According to HSE06, a (0 1 0)-oriented surface of CrPt₅ (Cmmm) (5.8 Å thin film) has a D(E) averaged from about 0.2 eV below to about 0.2 eV above EF of 0.543 states/eV per atom, a degree of spin polarisation around EF of 26.75 % and a maximum site-projected spin moment of 3.325 μB.
At the PBEsol level, a neutral Ga vacancy (site 1 of 2) in CrGa2AlO6 (R3) (40-atom cell, from the pure elements) shows a defect formation energy of 4.13 eV.
At the r2SCAN level, the neutral H interstitial in HfTi₃C₂ (P6₃/mmc) (48 atoms per supercell) shows a largest host-atom relaxation distance of 0.052 Å.
According to LDA, a (0 1 0)-oriented surface of ScZr₅N₆ (C2/m) (9.6 Å thin film) has a computed E_gap of 0.00 eV.
At the r2SCAN+rVV10 level, As2Se3 (C2/m) shows a lattice parameter a of 13.69 Å, a lattice parameter b of 3.732 Å and a unit-cell parameter c of 9.505 Å. Measurements on it find a = 13.37, b = 3.73, c = 9.31 Å (powder, diffraction, on the paper's own axes).
At the PBEsol+D3(BJ) level, As substituting for O (site 2 of 2) in BeH2O2 (P212121) (1 in 16) (remark: doubtful: the result may have an error that comes from the set-up or the analysis) shows a maximum site-projected spin moment of 0.307 μB.
At the optPBE-vdW level, Ga substituting for Au (13-fold site) in Ni3Au4 (I4/mmm) (1 in 20) shows a D(E) averaged from about 0.4 eV below to about 0.4 eV above EF of 1.125 states/eV per atom, a net spin magnetic moment per cell of 3.617 μB and a maximum site-projected spin moment of 0.410 μB.
According to PBEsol, Pd₂Ni₃ (Pm) has a cell volume per atom of 12.2 Å³/atom.